Computed values

GGA-PBE predicts that a 2D form of BiGe$_2$SbS$_5$ (biaxially strained in plane by +2.25%) has an E(ε) − E(0) of 7.681 meV atom⁻¹ and a mean normal membrane stress (tension positive) of 3.529 N/m.
PW91 gives the strontium hafnium manganese oxide Sr$_2$HfMnO$_6$ (#123) (remark: not the ground state) a maximum local spin moment of 2.732 μB.
WC predicts that a 2D form of Bi$_2$Te$_2$Se (biaxially strained in plane by +1.6%) has an electron effective mass m* of 0.08 m0.
GGA-PBEsol gives the scandium zinc aluminum oxide ScZnAlO$_4$ (#160) a cell parameter a of 3.214 Å, a cell parameter along the c axis of 25.23 Å, a calculated density of 4.444 g/cc, a mean NN distance of 1.924 Å, a shortest Zn–neighbor distance in the first coordination shell of 1.945 Å and a first-shell Zn bond distance (max.) of 1.974 Å.
PBE+D3(BJ) predicts that Ga2AlAs3 (C222) has a harmonic mean of the directional hole effective masses of 0.126 m0 and an energy relative to the ordered I$\bar{4}$m2 structure of 0.572 meV atom⁻¹.
r2SCAN meta-GGA gives half-Heusler LiAuSb a cell volume per atom of 21.5 Å3/atom.
revTPSS predicts that NbTa3Si4 (Pmmm) (at 10 GPa) has a N(E) within ~0.2 eV of E$_F$ of 0.390 states/eV per atom.
GGA-PBE gives KHfAsCl$_2$ (#187) (remark: doubtful) an electron effective mass m* of 1.43 m0.
PET-OMAD-S (machine-learned potential) predicts that the tantalum niobium nitride TaNb$_2$N$_3$ (#8) (biaxially strained by -1.6% in the (001) plane) has a cell volume per atom of 10.4 Å3/atom.
rSCAN predicts that a 2D form of Cd$_2$AsI (remark: doubtful) has a CBM depth below vacuum of 3.87 eV.
HSE06@PBE predicts that rhombohedral BiAlO3 (R3c) has a calculated band gap of 4.26 eV.
GGA-PBEsol gives cubic perovskite CsGeI$_3$ (constrained to the RbGeI$_3$ lattice) a mean NN distance of 3.144 Å and a mean bond length between the Cs site and its 12 nearest neighbours of 4.106 Å.
GGA-PBEsol gives the scandium gallium nitride Sc$_6$GaN$_7$ (#71) (biaxially strained by +1% in the (001) plane) a cell parameter a of 3.174 Å, a lattice parameter b of 4.511 Å, a cell parameter along the c axis of 21.79 Å, a calculated density of 4.659 g/cc, a mean NN distance of 2.214 Å and a shortest Ga–neighbor distance in the first coordination shell of 2.180 Å.
PBEsol+D3(BJ) gives WMoSe$_2$Te$_2$ (#187) a harmonic mean of the directional hole effective masses of 0.582 m0.
GGA-PBE predicts that VCo2Si (Fm-3m) has a cell parameter a of 5.683 Å, a calculated density of 7.124 g/cc and a mean NN distance of 2.461 Å. In the lab, VCo2Si (Fm-3m) shows a = 5.659 Å.
GGA-PBEsol gives GeSi3O8 (C2) (+1% biaxial strain in the (001) plane, other dimensions held) a harmonic mean of the directional hole effective masses of 2.262 m0.